| compound | space group | functional | result | measured |
|---|---|---|---|---|
| rhombohedral ordered Ba0.5Sr0.5Te0.5Se0.5 | R3m | HSE06 | calculated minimum direct band gap 2.96 eV; calculated band gap with SOC 2.15 eV | - |
| monoclinic Sr2CdTeO6 | P2_1/c | HSE06 | calculated minimum direct band gap 3.58 eV; calculated band gap with SOC 3.53 eV | band gap 3.8 eV (powder, diffuse reflectance) |
| orthorhombic Bi2SiO5 | Cmc2_1 | HSE06 | calculated minimum direct band gap 4.02 eV | - |
| CuSi2P3 | Cmc21 | HSE06 | calculated minimum direct band gap 1.67 eV | - |
| triclinic Na4P2Se6 | P-1 | HSE06 | calculated minimum direct band gap 2.86 eV; calculated band gap with SOC 2.72 eV | - |
| tetragonal Li2CaZrF8 | I-4m2 | HSE06 | calculated minimum direct band gap 8.85 eV; mass density 3.24 g/cm^3; E_hull (compound itself excluded from the hull) 14 meV/atom | - |
| monoclinic PbPtBr6 | C2/c | r2SCAN+rVV10 | calculated minimum direct band gap 1.79 eV | - |
| rhombohedral K3LaIrO6 | R-3c | r2SCANh | calculated minimum direct band gap 1.88 eV; mass density 4.87 g/cm^3; E_hull (compound itself excluded from the hull) 32 meV/atom | - |